Simulation summary

| crystal | space group | case | method | remark | result | experiment |
|---|---|---|---|---|---|---|
| Cu2Si2Tm | I4/mmm | - | r²SCAN | - | volumetric mass density 7.70 g cm⁻³; decomposition energy ΔEd (compound minus competing phases) -96 meV/atom; density of states at the Fermi level 0.21 per eV per atom | - |
| AgF6LiSi | P-31c | - | r²SCAN+rVV10 | - | ΔEf -2.94 eV per atom | - |
| CrB-type zirconium monosilicide | - | - | PBEsol | - | cell volume per atom 17.2 Å³/atom | volume = 17.49 Å³/atom (diffraction) |
| MnNi5P | P4/mmm | (113) face | r²SCAN | - | specific surface energy 2.11 J/m2 | - |
| sodium hexachlorohafnate (Na2HfCl6) | R-3 | - | HSE06+D3 | - | calculated band gap 5.48 eV | - |
| IrO4Rh | Cmmm | (010) face | r²SCAN | - | workfunction 6.21 eV | - |
| AlDy2S | Cmcm | - | r²SCANh | - | ΔEf -1.40 eV per atom | - |
| Bi2Ge2Se5 | P-3m1 | - | r²SCAN+rVV10 | - | net magnetic moment μ 0.00 Bohr magnetons per atom | - |
| NaCl-type scandium bismuthide | - | - | r²SCAN+rVV10 | - | bulk modulus 66 GPa | - |
| MoRh6Sn | P4/mmm | (112) face | r²SCAN | - | workfunction 4.84 eV | - |
| CsAuZn2 | R3m | - | rev-vdW-DF2 | - | volumetric mass density 6.58 g cm⁻³; decomposition energy ΔEd (compound minus competing phases) -3 meV/atom; density of states at the Fermi level 0.40 per eV per atom | - |
| MoScSi | Pnma | (101) face | RPBE | - | ΔE_ads(CO) at the RPBE level -2.648 eV | - |
| ilmenite silver antimonate | - | - | optB86b-vdW | - | volumetric mass density 6.60 g cm⁻³; decomposition energy ΔEd (compound minus competing phases) 10 meV/atom; density of states at the Fermi level 0.02 per eV per atom | - |
| post-perovskite calcium iridate | - | (130) face | r²SCAN | - | r²SCAN adsorption energy E_ads of molecularly adsorbed H2 -0.66 eV | - |
| chalcopyrite As2BeSi | I-42d | - | r²SCAN | - | modulus of rigidity (G) 64 GPa; modulus of elasticity 153 GPa | - |
| Sr2ThO4 | Pbam | - | r²SCAN | - | bulk modulus 100 GPa | - |
| PtSe32Te7 | P1 | - | HSE06 | - | calculated Eg (direct) 0.89 eV | - |
| B1 cadmium sulfide | - | silver interstitial defect | r²SCAN | - | relaxation volume Ω_rel of an interstitial silver atom 28.8 Å³; net cell magnetic moment change ΔM for one added Ag atom 0.00 Bohr magnetons | - |
| Ag7AuNb4O24Ta4 | I4mm | - | HSE06 | - | net magnetic moment μ 0.00 Bohr magnetons per atom | - |
| C2HfZr | P4/mmm | (110) face | r²SCAN | on (110), O next to Hf, H to C and Hf | kinetic barrier to dissociation of surface-bound H2O with the r2SCAN meta-GGA 0.26 eV; transition-state energy ETS for dissociative adsorption of H2O (r²SCAN) -0.43 eV | - |
| GaScTe3 | Cmc21 | - | rev-vdW-DF2 | - | volumetric mass density 5.33 g cm⁻³; decomposition energy ΔEd (compound minus competing phases) 19 meV/atom | - |
| AsRh3Se7 | R3 | (10-11) face | r²SCAN+rVV10 | - | specific surface energy 1.00 J/m2 | - |
| ZrMoO4 | I41/amd | (112) surface | r²SCAN | - | specific surface energy 1.13 J/m2 | - |
| Co4La3Si4 | I-43m | - | PBEsol | - | cell volume per atom 17.0 Å³/atom | - |